According to GGA-PBEsol, RbO₄Cl (space group P4₂/nmc) has an atomic volume of 17.4 Å³/atom. Experiment gives RbO4Cl (Pnma) a volume of 16.82 Å³/atom (diffraction).
At the mBEEF level, TiPd2O6 (space group P-31m) shows an electron band mass of 0.70 mₑ.
At the r²SCAN level, Mo₂Au (space group I4/mmm) shows a DOS within ~0.2 eV of E_F of 0.691 states/eV per atom and a mean Fermi velocity ⟨v_F⟩ of 5.504 10⁵ m/s.
At the GGA-PBEsol level, V₃PdCu (space group I4mm) ((001) plane strained biaxially by +3%) shows a DOS within ~0.2 eV of E_F of 0.878 states/eV per atom, an E_strain of 16.75 meV/atom and an avg. in-plane stress (+ = tension) of 6.978 GPa.
At the r²SCAN level, PtCu₆Tl (space group P6̄m2) shows an atomic volume of 13.4 Å³/atom.
According to vdW-DF-cx, Pd₄PtSe (space group C2/m) (remark: doubtful: it includes the strain energy of another functional's geometry) has a ΔH_f of -0.06 eV per atom.
At the LDA level, RbKHgTe (space group F4̄3m) shows an electron band mass of 0.34 mₑ.
According to PET-MAD-S 1.6+D3(BJ) (machine-learned potential), 3R-LaCuO₂ ((112̄0) plane strained biaxially by -3%) has an atomic volume of 17.2 Å³/atom. Measurements on unstrained LaCuO2 (R-3m) find a volume of 18.10 Å³/atom (diffraction).